Calculated properties

1. As4Ga5P in I-4m2: GFN1-xTB (tight binding) B_0 58 GPa
2. Au7Zn in P2/m, +1.5% [010] uniaxial strain, lateral dimensions fixed: LDA electronic DOS in a window of about ±0.2 eV centered on the Fermi energy 0.283 states/eV per atom
3. Fe2O6RuSc in R3, shear strain of +1.5% between the [0001] and [11-20] directions: PBEsol total magnetic moment per atom 0.1 μB per atom
4. Co2Ge3Ni2Si in Pm: LDA atomic volume 12 Å^3/atom
5. Bi2Na3PS6 in P-3m1: MACE-MPA-0 (machine-learned potential) atomic volume 23 Å^3/atom
6. Mo2ReS8V in Pmm2, +1.2% equibiaxial strain in (010): LDA electronic DOS in a window of about ±0.4 eV centered on the Fermi energy 0.376 states/eV per atom
7. AlCo2Fe in Cmcm: LDA electronic DOS in a window of about ±0.4 eV centered on the Fermi energy 0.466 states/eV per atom, spin polarization near the Fermi level -1.03 %, maximum site-projected spin moment 2.861 μB; vs lab value: CoFe0.5Al0.5 (Pm-3m): ordered moment 2.68 μB (film, 10 nm, for Fe, 300 K, XMCD sum rules)
8. Zn2SiO4 in I-42d: PBEsol computed direct gap E_g,dir 2.797 eV; vs lab value: Zn2SiO4 (willemite, R-3): band gap 5.4 eV
9. Mo2N3W in P63/mmc: PBEsol electronic DOS in a window of about ±0.4 eV centered on the Fermi energy 0.453 states/eV per atom
10. GeO6Pb2Ru in I4/m: PBEsol electronic DOS in a window of about ±0.2 eV centered on the Fermi energy 0.459 states/eV per atom, spin polarization near the Fermi level -81.50 %, maximum site-projected spin moment 1.256 μB
11. InGa4AlSb6 in P3m1: PET-MAD-S 1.6 (machine-learned potential) shear modulus (VRH average) 27.49 GPa, E_Hill 69.19 GPa, second-order elastic constant C11 88.25 GPa, second-order elastic constant C12 31.26 GPa, second-order elastic constant C13 21.83 GPa, second-order elastic constant C33 103.5 GPa
12. PTaV in Pnma: PBE atomic volume 14 Å^3/atom
13. FePtPdNi in Pmm2, +3.6% biaxial strain in the (001) plane: PBE electronic DOS in a window of about ±0.4 eV centered on the Fermi energy 1.007 states/eV per atom, spin polarization near the Fermi level -55.51 %, maximum site-projected spin moment 3.211 μB, total energy per atom referenced to zero strain 20.58 meV atom⁻¹, half-trace of the in-plane stress tensor (compression negative) 6.332 GPa
14. HfO8Zr3 in P1: PBE ΔH_f -3.5 eV per atom
15. Sc3CoB2C2 in Imm2, -0.5% biaxial strain in the (010) plane: PBEsol largest Co–ligand distance in the first coordination shell 2.086 Å, ε_⊥ (normal to the (010) plane) 0.469 %
16. HgMgTe2 in Imma: r2SCAN ΔH_f -0.5 eV per atom